According to v2-sregTM, NbWS4 in P2/m has an average DOS within approximately ±0.2 eV of the Fermi level of 0.532 states/eV per atom.

According to PET-OMat-S (machine-learned potential), Ni7Ag in Fm-3m (remark: without LO-TO splitting) has a highest-frequency Γ mode without LO–TO splitting of 311 cm-1.

At the PBEsol level, Sc2InS in R-3m (+3% strain applied along the [1-100] axis) shows an average volume per atom of 20 Å3/atom.

At the PBEsol level, Cu3Au-type Ni3Sn (biaxially strained by +0.5% in the (001) plane) (remark: doubtful: the average over energy may be far from the value at the Fermi level itself, and can even change the other way) shows an average DOS within approximately ±0.2 eV of the Fermi level of 0.703 states/eV per atom.

At the PET-OMAD-S (machine-learned potential) level, Y4IrTe3 in I4/mmm shows a formation energy of -1.1 eV/atom.

According to OFR2, Mg3NbAu4 in P4/mmm has a calculated energy band gap of 0.0 eV.

At the r2SCAN+rVV10 level, beta-Si3N4 (-0.8% strain applied along the [0001] axis) shows an average volume per atom of 10 Å3/atom. In experiments on unstrained Si3N4 (P63/m), the volume is 10.40 Å³/atom (295 K, diffraction).

At the LDA level, ZrSn2S4Se2 in Cm (remark: doubtful: it includes the strain energy of another functional's geometry) shows a formation energy of -0.9 eV/atom.

According to r2SCAN, RbZnP in P-6m2 has an average volume per atom of 26 Å3/atom.

According to TASK, Rb2FeF5 in P4/mmm (+3% strain applied along the [001] axis) has a largest single-site spin moment (m_max) of 4.342 μB. When unstrained Rb2FeF5 (Pnma) is measured, the ordered moment is 3.4 μB (for Fe, extrapolated to low temperature, non-collinear, neutron diffraction).

At the HSE06 level, Al7N2P2As3 in Cm shows a mean first-shell distance at the Al site of 2.225 Å.

At the PET-MAD-S 1.6 (machine-learned potential) level, Cu3SbS4 in P-43m (remark: without LO-TO splitting) shows a highest-frequency Γ mode without LO–TO splitting of 337 cm-1. In the lab, Cu3SbS4 (I-42m) shows a highest zone-centre phonon of 340 cm⁻¹ (nanostructure, micro-Raman).

At the PET-OMat-S (machine-learned potential) level, Ti3Nb2Ru3 in Cmmm shows a K_0 of 193 GPa.

At the HSEsol level, Mo3WO12 in Cm (+3% equibiaxial strain in (001), other strain components zero) shows a calculated E_g (direct) of 3.333 eV.

At the PBEsol level, CrFe5Ga2 in I4/mmm shows a transverse acoustic velocity v_T in polycrystalline form of 3.269 km s⁻¹ and a θ_D from the mean sound velocity of 488.6 K.

At the r2SCAN+D3(BJ) level, WTiS4 in P-6m2 (remark: without LO-TO splitting) shows a highest-frequency Γ mode without LO–TO splitting of 431 cm-1.